DFT results

According to HSE, NaOsF6 (R-3m) has a V/N of 14.4 A^3/atom.
At the MS-PBEl level, Ta₃AlC₂ MAX phase (+1.5% strain applied along the [0001] axis) shows a theoretical band gap Eg of 0.00 eV.
According to GGA-PBEsol, orthorhombic Y₂ScInN₄ (Pmmm, #47) has a V/N of 13.2 A^3/atom.
According to PET-MAD-S 1.6 (machine-learned potential), rhombohedral Y₂Ga₂Al₃As₇ (R3m, #160) has a lowest q = 0 optical phonon frequency ν_opt (minus sign if imaginary) of -34.12 cm^-1.
According to GGA-PBEsol, tetragonal InGa₂P₃ (I4̄m2, #119) (+2.4% (001) biaxial strain, out-of-plane dimension fixed) has a ΔE vs. the undeformed cell of 12.44 meV atom⁻¹ and a mean biaxial stress (tension positive) of 3.747 GPa.
According to HSE, tetragonal CeSnO₄ (P4/mmm, #123) (-4.5% (001) biaxial strain, out-of-plane dimension fixed) has a theoretical band gap Eg of 2.56 eV.
At the r²SCAN level, tetragonal TaRh₂Al₃ (P4mm, #99) shows a V/N of 14.5 A^3/atom.
According to SevenNet-l3i5 (machine-learned potential), tetragonal strontium zinc oxide (P4/mmm, #123) has a V/N of 14.2 A^3/atom. When SrZnO2 (Pnma) is measured, the volume is 13.90 Å³/atom (diffraction).
At the r²SCAN level, β-tin (-2.4% strain applied along the [100] axis) (remark: doubtful) shows a ΔE vs. the undeformed cell of 1.224 meV atom⁻¹.
According to N12, monoclinic HgInAsSe (Cm, #8) has a V/N of 28.8 A^3/atom.
At the HSEsol level, K3NaN4Cl2 (Cm) shows a theoretical band gap Eg of 0.00 eV.
At the evGW0@PBEsol level, rhombohedral RbInO₂ (R3̄m, #166) shows a theoretical band gap Eg of 3.72 eV.
At the GGA-PBEsol level, cubic Zn₂LaCu (F4̄3m, #216) shows a ΔHf of -0.16 eV/atom.
According to HSE06+D3(BJ), trigonal arsenic selenide (P3̄m1, #164) has a theoretical minimum direct band gap of 0.919 eV. In experiments on As2Se3 (phase not stated), the smallest direct gap is 2.2 eV (single crystal, optical absorption and photoconduction).
According to AM05, Fe6Al3VSi2 (Cmmm) (+1.6% uniaxial strain along [001]) has an electronic density of states near the Fermi level (within about 0.4 eV) of 0.770 states/eV per atom.
According to GGA-PBEsol, cubic V₆PtCd (Pm3̄, #200) (remark: doubtful) has a room-temperature resistivity of 113.7 μΩ-cm.
At the r²SCAN level, rhombohedral Pb₃ZnSe₂Te₂ (R3m, #160) shows an electron effective mass of 0.20 mₑ.
According to optB86b-vdW, Na3Li3TePo2 (Imm2) has an electron effective mass of 0.18 mₑ.
According to r2SCANh, monoclinic CsKCd₂SPo₂ (Cm, #8) has a V/N of 37.4 A^3/atom.
According to LDA, L12 MnNi₃ (Pm3̄m, #221) has a total magnetic moment per atom of 0.96 Bohr magnetons per atom. Experiment gives MnNi3 (Pm-3m) a saturation moment per atom of 1.02 μB (atomically ordered).
At the OFR2 level, hexagonal Hf₄AuGaN₂ (P6̄m2, #187) (remark: doubtful: it includes the strain energy of another functional's geometry) shows a ΔHf of -1.25 eV/atom.
At the r²SCAN level, tetragonal La₄Ni₂Zn₂BC (I4/mmm, #139) (remark: doubtful: the cell and its end members may not have kept one structure) shows a formation energy referenced to the P4/mmm phases of La₂NiZnC and La₂NiZnB of -10.53 meV atom⁻¹.
According to GGA-PBEsol, tetragonal Ag₂AlBS₄ (I4̄, #82) (ε_biax = -1.5% in the (001) plane) has a static relative permittivity of 9.1.
According to HISS, TiTa2N (P4/nmm) (on the lattice of TiV2N) has a theoretical band gap Eg of 0.00 eV.